First-principles data

According to SevenNet-0 (machine-learned potential), Ti2AgB2 in Cmmm, No. 65 (remark: without LO-TO splitting) has a highest zone-center phonon frequency of 736 cm⁻¹. According to DFT-LDA, FeB in P-6m2, No. 187 (+1.5% biaxial strain in the (11-20) plane) (remark: without LO-TO splitting) has a highest zone-center phonon frequency of 633 cm⁻¹. According to r2SCAN+D4, LiLa2CuO2S2 in P-4m2, No. 115 (+1.6% biaxial strain in the (100) plane, other dimensions held) (remark: without LO-TO splitting) has a highest zone-center phonon frequency of 480 cm⁻¹. At the DFT (PBEsol) level, ordered Ga0.25Al0.75P0.5As0.5 in Amm2, No. 38 (at 2 GPa) (remark: without LO-TO splitting) shows a highest zone-center phonon frequency of 432 cm⁻¹. At the r2SCAN meta-GGA level, Sr2CaGaN3 in P4/mmm, No. 123 (remark: without LO-TO splitting) shows a highest zone-center phonon frequency of 826 cm⁻¹. At the r2SCAN+D3(BJ) level, CH2ClF in P21, No. 4 (remark: without LO-TO splitting) shows a highest zone-center phonon frequency of 3201 cm⁻¹. According to HSE12s, MoP2 in Cmc21, No. 36 (-1.5% uniaxial strain along [100]) (remark: without LO-TO splitting) has a highest zone-center phonon frequency of 567 cm⁻¹. According to r2SCAN meta-GGA, InGa2P2Sb in Imm2 (-1.5% uniaxial strain along [010]) (remark: without LO-TO splitting) has a highest zone-center phonon frequency of 340 cm⁻¹. According to DFT (PBEsol), ScZrN2 in P4/mmm, No. 123 (-0.5% uniaxial strain along [110]) (remark: without LO-TO splitting) has a highest zone-center phonon frequency of 524 cm⁻¹. According to DFT (PBEsol), Li2PbI4 in C2/m, No. 12 (remark: without LO-TO splitting) has a highest zone-center phonon frequency of 306 cm⁻¹. At the DFT (PBEsol) level, AuBiW2O8 in I-4, No. 82 (remark: without LO-TO splitting) shows a highest zone-center phonon frequency of 873 cm⁻¹. According to DFT (PBEsol), MgInAlO4 in R3m (remark: without LO-TO splitting) has a highest zone-center phonon frequency of 703 cm⁻¹. At the r2SCAN meta-GGA level, HgAsP in R3m, No. 160 (remark: without LO-TO splitting) shows a highest zone-center phonon frequency of 427 cm⁻¹. At the EAM (force field) level, Ti3Mo2Cu in P4/mmm, No. 123 (remark: without LO-TO splitting) shows a highest zone-center phonon frequency of 251 cm⁻¹. At the DFT (PBEsol) level, Al2RuGa3 in R-3m (remark: without LO-TO splitting) shows a highest zone-center phonon frequency of 354 cm⁻¹. At the DFT (PBEsol) level, FeSi-type RuGe (+1.5% biaxial strain in the (111) plane) (remark: without LO-TO splitting) shows a highest zone-center phonon frequency of 300 cm⁻¹. According to DFT (PBEsol), PtAg3 in Pm-3m, No. 221 (+2% uniaxial strain along [001]) (remark: without LO-TO splitting) has a highest zone-center phonon frequency of 188 cm⁻¹. At the vdW-DF-cx level, Ca2IrAgC in P4/mmm, No. 123 (remark: without LO-TO splitting) shows a highest zone-center phonon frequency of 844 cm⁻¹. At the PET-OMAD-S (machine-learned potential) level, Mg3Ga in Pm-3m (remark: without LO-TO splitting) shows a highest zone-center phonon frequency of 267 cm⁻¹. In experiments on unstrained MgGeO3 (R-3), the highest zone-centre phonon is 719 cm⁻¹ (powder, 293 K, Raman spectroscopy). At the r2SCAN+D3(BJ) level, ilmenite-type MgGeO3 in R-3 (-1% uniaxial strain along [0001]) (remark: without LO-TO splitting) shows a highest zone-center phonon frequency of 727 cm⁻¹. According to HSE06 hybrid DFT, RbLi2F3 in I4/mmm (remark: without LO-TO splitting) has a highest zone-center phonon frequency of 457 cm⁻¹. At the N12 level, Rh2PtSn in P4/mmm, No. 123 (remark: without LO-TO splitting) shows a highest zone-center phonon frequency of 211 cm⁻¹. At the HISS level, MgHfBi in P4/nmm, No. 129 (remark: without LO-TO splitting) shows a highest zone-center phonon frequency of 235 cm⁻¹. According to r2SCAN+D3(BJ), RuNO2F6 in Cmmm, No. 65 (at 3 GPa) (remark: without LO-TO splitting) has a highest zone-center phonon frequency of 2458 cm⁻¹. According to DFT (PBEsol), Mg3Pd3In in R-3m (remark: without LO-TO splitting) has a highest zone-center phonon frequency of 296 cm⁻¹. According to DFT (PBEsol), LiScC in F-43m (-2% uniaxial strain along [111]) (remark: without LO-TO splitting) has a highest zone-center phonon frequency of 538 cm⁻¹. At the HSE06 hybrid DFT level, Ti2Rh4SiGe in Cmmm (-0.75% biaxial strain in the (001) plane) (remark: without LO-TO splitting) shows a highest zone-center phonon frequency of 369 cm⁻¹. At the HSE12s level, orthorhombic VIr (remark: without LO-TO splitting) shows a highest zone-center phonon frequency of 409 cm⁻¹. At the r2SCAN meta-GGA level, SrRuCdH6 in Cm, No. 8 (remark: without LO-TO splitting) shows a highest zone-center phonon frequency of 1878 cm⁻¹. In experiments on unstrained Ge (Fd-3m), the highest zone-centre phonon is 301 cm⁻¹ (Raman spectroscopy). According to r2SCAN meta-GGA, 4H-Ge in P63/mmc, No. 194 (-2.4% uniaxial strain along [11-20]) (remark: without LO-TO splitting) has a highest zone-center phonon frequency of 304 cm⁻¹. At the r2SCAN meta-GGA level, InAl2NAs2 in Cm, No. 8 (at 12 GPa) (remark: without LO-TO splitting) shows a highest zone-center phonon frequency of 713 cm⁻¹. At the DFT-LDA level, In6P2AsSb3 in P3m1, No. 156 (remark: without LO-TO splitting) shows a highest zone-center phonon frequency of 316 cm⁻¹.